Within DFT (r2SCAN), the (001) surface of Fe5Al6 in I4/mmm is found to have a work function of 3.44 eV. As measured, SrS (Fm-3m) has a volume of 27.14 Å³/atom (diffraction). Within PBE0, B2 strontium sulfide is found to have a volume of 24.2 Å³/atom. Within DFT (r2SCAN), orthorhombic ordered Mg0.8Zn0.2Se in Cmc2_1 (temperature: 300) is found to have a share of the heat-carrying phonons' scattering that is by four-phonon collisions at 300 K by the Boltzmann equation in r2SCAN of 15.8 % and a free path beyond which half of the heat is carried at 300 K by the Boltzmann equation in r2SCAN of 79.3 nm. Within hybrid DFT (HSE06), rhombohedral BiFeO3 in R3c (remark: with a line 73% as strong at 76 cm⁻¹) is found to have a frequency of the strongest Raman line in HSE06 of 155 cm⁻¹.